## rhombohedral CoMgO2 (R-3m)
r²SCAN+U results
formation enthalpy: -2.14 eV atom⁻¹

## orthorhombic VCl3 (Fddd)
r²SCAN+U results
formation enthalpy: -1.49 eV atom⁻¹
experiment: VCl3 (R-3): formation enthalpy -1.505 eV/atom (298 K)

## rhombohedral WMnF6 (R-3)
r2SCAN meta-GGA results
formation enthalpy: -2.71 eV atom⁻¹

## rhombohedral Ba2Si5N8 (R3m)
r2SCAN meta-GGA results
formation enthalpy: -1.31 eV atom⁻¹

## orthorhombic Zn2MnAs2 (Pmm2)
r²SCAN+rVV10 results
formation enthalpy: -0.25 eV atom⁻¹

## cubic ordered Sr0.25Ca0.75 (Fm-3m)
DFT (PBE) results
formation enthalpy: 0.03 eV atom⁻¹

## tetragonal CoRbF4 (P4/mbm)
HSE06 hybrid DFT results
formation enthalpy: -2.54 eV atom⁻¹

## tetragonal BiSrLi (P4/nmm)
r2SCAN meta-GGA results
formation enthalpy: -1.00 eV atom⁻¹

## Cs2MoO4 (C2/m)
DFT (PBE) results
formation enthalpy: -2.14 eV atom⁻¹
experiment: Cs2MoO4 (Pnma): formation enthalpy -1514 kJ/mol (298.15 K, solution calorimetry)

## cubic AlHf3O (Pm-3m)
DFT (PBE) results
formation enthalpy: -0.99 eV atom⁻¹

## tetragonal RhThGe3 (I4mm)
r2SCAN meta-GGA results
formation enthalpy: -0.69 eV atom⁻¹

## α-V2Cu2O7
r2SCAN meta-GGA results
formation enthalpy: -1.88 eV atom⁻¹

## NaPbVO4 (P-1)
r2SCAN meta-GGA results
formation enthalpy: -2.19 eV atom⁻¹

## orthorhombic AgBI4 (Aea2)
r²SCAN+rVV10 results
formation enthalpy: -0.10 eV atom⁻¹

## tetragonal OsGaO4 (P-421m)
r2SCAN meta-GGA results
formation enthalpy: -1.50 eV atom⁻¹

## rhombohedral LaFrS2 (R3m)
r²SCAN+rVV10 results
formation enthalpy: -2.13 eV atom⁻¹

## orthorhombic MoV2Si6 (C222)
r2SCAN meta-GGA results
formation enthalpy: -0.46 eV atom⁻¹

## rhombohedral Cr3Fe2LiO8 (R-3m)
r2SCAN meta-GGA results
formation enthalpy: -2.19 eV atom⁻¹

## orthorhombic Cr2MoC2 (Cmcm), nonmagnetic calculation
r2SCAN meta-GGA results
formation enthalpy: 0.11 eV atom⁻¹

## orthorhombic AlRb3P2 (Ibam)
r2SCAN meta-GGA results
formation enthalpy: -0.59 eV atom⁻¹

## rhombohedral MgKBr3 (R3m)
HSE06 hybrid DFT results
formation enthalpy: -1.67 eV atom⁻¹

## monoclinic LaNI (C2/m)
r²SCAN+rVV10 results
formation enthalpy: -1.51 eV atom⁻¹

## hexagonal In2SrAs2 (P63/mmc)
DFT (PBE) results
formation enthalpy: -0.62 eV atom⁻¹

## MnAlSi (P4/nmm)
r²SCAN+rVV10 results
formation enthalpy: -0.29 eV atom⁻¹